Simulation summary

[PBEsol] HfZr₃WC₅ in #160: ΔHf = -0.76 eV/atom
[PBE] Ru₃Ir in #25, (001) biaxial strain, ε = +1.5%: largest Ir–ligand distance in the first coordination shell = 2.769 Å, strain component in the direction normal to (001) = -0.909 %
[PBEsol0] rutile zinc fluoride in #136: theoretical Eg = 6.62 eV [lab value: band gap = 7.0 eV]
[r2SCAN] Sr₂Cu₃InO₇ in #47, ε_[001] = +2%, uniaxial: theoretical Eg = 0.00 eV
[PBE+U] Cr₃Fe₉O₁₆ in #25: maximum spin magnetic moment on a single atom = 4.280 μB
[PBE+D3(BJ)] AlB3N4 in Imm2, at 6 GPa: largest Al–ligand distance in the first coordination shell = 1.686 Å, dilatation ΔV/V = -11.71 %
[PBE+D3(BJ)] ordered AlSb₀.₂₅As₀.₇₅ in #215: hole conductivity effective mass (directional harmonic mean) = 0.191 m_0
[PET-OMAD-S (machine-learned potential)] Mg3Sn in Pm-3m: volume = 21.8 A^3/atom
[PBEsol] ordered PbHgS₁.₅Se₀.₅ in #156, under an applied pressure of 3 GPa: volume = 28.6 A^3/atom
[PBEsol] MnMoN₂ in #187, under an applied pressure of 9 GPa: magnetization M = 0.00 μB/atom
[PET-OMAD-S (machine-learned potential)] Pd2PtCo3O6 in C2/m, at 2.5 GPa: volume = 10.0 A^3/atom
[PBE] Zr₃Ta₃Ga₄ in #38, (001) biaxial strain, ε = -0.8%: largest Ga–ligand distance in the first coordination shell = 2.895 Å, strain component in the direction normal to (001) = 0.553 %
[PBEsol] Zn₂CrGe₂ in #44: magnetization M = 0.37 μB/atom
[PBEsol] Sr₂ZnTeO₆ in #12, (001) biaxial strain, ε = +0.75%: unit cell dimension a = 9.775 Å, lattice parameter b = 5.647 Å, lattice parameter c = 5.672 Å, crystal density = 6.077 g cm⁻³, mean nearest-neighbour (NN) spacing = 2.069 Å, shortest Sr–neighbor distance in the first coordination shell = 2.505 Å [lab value: Sr2ZnTeO6 (C2/m): b = 5.62 Å (room-temperature powder XRD, on the paper's own axes)]
[PET-MAD-S 1.6 (machine-learned potential)] CsTi₂CP in #99: C44 = 0.78 GPa
[SevenNet-l3i5+D3(BJ) (machine-learned potential)] Na3AsSe3 in R3c (remark: without LO-TO splitting): highest-frequency Γ mode without LO–TO splitting = 225 cm-1